Computed values

| Crystal | Space group | System | Functional | Remark | Result | measured |
|---|---|---|---|---|---|---|
| Ir5 Ta3 Ti3 W1 | Cmm2 | - | MS-B86bl | - | density of states N(E) averaged over approximately EF ± 0.4 eV 0.637 states/eV per atom | - |
| B1 Pd2 | I4/mcm | fixed Co2B cell | DFT-LDA | - | density of states N(E) averaged over approximately EF ± 0.4 eV 0.319 states/eV per atom | - |
| C6 Cr1 Si4 Zr1 | Pmm2 | - | DFT-LDA | - | density of states N(E) averaged over approximately EF ± 0.4 eV 0.257 states/eV per atom; spin polarization near EF 12.93 %; largest atomic spin magnetic moment 0.937 μ_B | - |
| ordered Hf0.25Ti0.75Se2 | C2/m | - | WC | - | density of states N(E) averaged over approximately EF ± 0.4 eV 0.288 states/eV per atom | - |
| VOCl2 | C2/m | on the lattice of NbOCl2 | DFT-LDA | - | density of states N(E) averaged over approximately EF ± 0.4 eV 0.446 states/eV per atom; spin polarization near EF 84.43 %; largest atomic spin magnetic moment 1.054 μ_B | - |
| Au1 Cu1 Sn1 Te3 | P2_1/m | fixed AgCuSnTe3 cell | SOGGA | - | density of states N(E) averaged over approximately EF ± 0.4 eV 0.450 states/eV per atom | - |
| Nb3As2 | P4/m | - | r2SCAN meta-GGA | - | density of states N(E) averaged over approximately EF ± 0.4 eV 0.540 states/eV per atom | - |
| Co1 Ir2 Ni3 Si6 | P4mm | - | vdW-DF2 | - | density of states N(E) averaged over approximately EF ± 0.4 eV 0.555 states/eV per atom | - |
| Co5 Ir1 Ni1 | Cmcm | - | HSE06 hybrid DFT | - | density of states N(E) averaged over approximately EF ± 0.4 eV 0.424 states/eV per atom; spin polarization near EF -39.02 %; largest atomic spin magnetic moment 2.178 μ_B | - |
| Al7 Nb2 Ni2 Ta1 | Cm | - | WC | - | density of states N(E) averaged over approximately EF ± 0.4 eV 0.610 states/eV per atom | - |
| Y4IrTe3 | Cmmm | Imma order | optB88-vdW | doubtful: a label or description may not fit the structure that was computed | density of states N(E) averaged over approximately EF ± 0.4 eV 0.645 states/eV per atom | - |
| La2YNi9 | R-3m | - | DFT (PBEsol) | - | density of states N(E) averaged over approximately EF ± 0.4 eV 0.964 states/eV per atom | - |
| Ir5 Ni2 Rh1 Zr8 | Cm | - | DFT (PBEsol) | - | density of states N(E) averaged over approximately EF ± 0.4 eV 0.706 states/eV per atom | - |
| ordered Cd2SnSe0.5Te2.5 | P3m1 | fixed Pb4Sn2SeTe5 cell | DFT (PBEsol) | - | density of states N(E) averaged over approximately EF ± 0.4 eV 0.179 states/eV per atom | - |
| Ir1 Nb1 O6 Pb2 | P4/mmm | P4/mmm chemical order, 33% hetero-pairs | DFT-LDA | - | density of states N(E) averaged over approximately EF ± 0.4 eV 0.275 states/eV per atom | - |
| vanadium(IV) oxide | Pa-3 | - | r2SCAN+SOC | - | density of states N(E) averaged over approximately EF ± 0.4 eV 0.475 states/eV per atom; largest atomic spin magnetic moment 1.135 μ_B; maximum absolute m_orb over all atomic sites 0.027 μ_B | - |
| Mo1 Se1 Te3 V1 | P3m1 | - | HSE06 hybrid DFT | - | density of states N(E) averaged over approximately EF ± 0.4 eV 0.288 states/eV per atom; spin polarization near EF 15.58 %; largest atomic spin magnetic moment 1.610 μ_B | - |
| LaCo2Ge2 | I4/mmm | - | HSE06 hybrid DFT | - | density of states N(E) averaged over approximately EF ± 0.4 eV 0.296 states/eV per atom | - |
| As3 B2 Ga3 N3 Sb1 | P31m | pressurized to 4.5 GPa | LAK | - | density of states N(E) averaged over approximately EF ± 0.4 eV 0.199 states/eV per atom | - |
| Mo3ZrS7Te | Pm | on the lattice of Mo3VS7Te | optPBE-vdW | - | density of states N(E) averaged over approximately EF ± 0.4 eV 0.413 states/eV per atom | - |
| Ag2 Cu2 Pd5 Sn3 | Imm2 | +2.4% [001] uniaxial strain | r2SCAN meta-GGA | - | density of states N(E) averaged over approximately EF ± 0.4 eV 0.353 states/eV per atom; E_strained − E_unstrained 1.137 meV atom⁻¹; uniaxial stress (tension positive) 1.031 GPa | - |
| Cu1 Mo6 Ti5 | Immm | - | DFT (PBEsol) | - | density of states N(E) averaged over approximately EF ± 0.4 eV 1.217 states/eV per atom | - |
| Ge1 Ir2 Si1 Zr1 | I4mm | fixed ZrNi2SiGe cell | DFT-LDA | - | density of states N(E) averaged over approximately EF ± 0.4 eV 0.330 states/eV per atom | - |
| Re1 S2 Se2 W1 | Pm | - | r2SCAN+D3(BJ) | - | density of states N(E) averaged over approximately EF ± 0.4 eV 0.156 states/eV per atom | - |
| O6 Sn2 W1 | P4_2/mnm | - | DFT (PBEsol) | - | density of states N(E) averaged over approximately EF ± 0.4 eV 0.235 states/eV per atom | - |
| Hf1 Nb1 Pt2 Te8 | C2/m | - | HSEsol | - | density of states N(E) averaged over approximately EF ± 0.4 eV 0.334 states/eV per atom | - |
| Mo1 Nb2 S8 Ta1 | Pmm2 | pressurized to 1.5 GPa | HSE06+D3(BJ) | - | density of states N(E) averaged over approximately EF ± 0.4 eV 0.374 states/eV per atom | - |
| As1 Bi1 Ga2 Sn4 | Aem2 | +3.6% (001) biaxial strain, out-of-plane dimension fixed | r2SCAN meta-GGA | - | density of states N(E) averaged over approximately EF ± 0.4 eV 0.147 states/eV per atom; E_strained − E_unstrained 23.56 meV atom⁻¹; mean in-plane normal stress in the tension-positive convention 3.053 GPa | - |
| Pu2C3-type diyttrium tricarbide | - | pressurized to 4 GPa | revTPSS | - | density of states N(E) averaged over approximately EF ± 0.4 eV 0.339 states/eV per atom | - |
| gamma′-Ni3Al | Pm-3m | - | DFT (PBEsol) | - | density of states N(E) averaged over approximately EF ± 0.4 eV 0.955 states/eV per atom; spin polarization near EF -25.95 %; largest atomic spin magnetic moment 0.258 μ_B | ordered moment = 0.075 μB (cubic Cu3Au type (L1_2), for Ni, magnetisation) |
| vanadium(V) sulfide | P2_1/m | -0.5% [010] uniaxial strain | r2SCAN+D3(BJ) | - | density of states N(E) averaged over approximately EF ± 0.4 eV 0.167 states/eV per atom | - |
| S8 Sn1 Ta2 Ti1 | P2/m | - | HSE06+D3(BJ) | - | density of states N(E) averaged over approximately EF ± 0.4 eV 0.319 states/eV per atom | - |